Simulation summary

## hexagonal magnesium diboride, [0001] axis strained uniaxially by -0.8%
CHGNet 0.3.0 (machine-learned potential) results
V/N: 10 Å^3/atom
observed: unstrained MgB2 (P6/mmm): volume 9.68 Å³/atom (diffraction)

## α-beryllium monoxide
LDA results
V/N: 7 Å^3/atom
observed: volume 6.90 Å³/atom (diffraction)

## Ga2AlAs3 (space group I-4m2), +2.25% uniaxial strain along [100]
PBEsol results
V/N: 23 Å^3/atom

## epsilon-zirconium(II) hydride, at p = 16 GPa
PBE results
V/N: 8 Å^3/atom
observed: ZrH2 (I4/mmm) at ambient pressure: volume 9.25 Å³/atom (diffraction)

## Br3 Cs4 I1 (space group Im-3m)
PBE results
V/N: 42 Å^3/atom

## cubic lutetium dihydride, +0.75% (001) biaxial strain
PBEsol results
V/N: 10 Å^3/atom
observed: unstrained LuH2 (Fm-3m): volume 10.62 Å³/atom (diffraction)

## bcc elemental sodium, -0.5% (110) biaxial strain
PET-MAD-S 1.6 (machine-learned potential) results
V/N: 37 Å^3/atom
observed: unstrained Na (Im-3m): volume 37.71 Å³/atom (5 K, diffraction)

## fluorite-type NbH2 (space group Fm-3m), +1.2% uniaxial strain along [001]
r2SCAN results
V/N: 8 Å^3/atom
observed: unstrained NbH2 (Fm-3m): volume 7.92 Å³/atom (diffraction)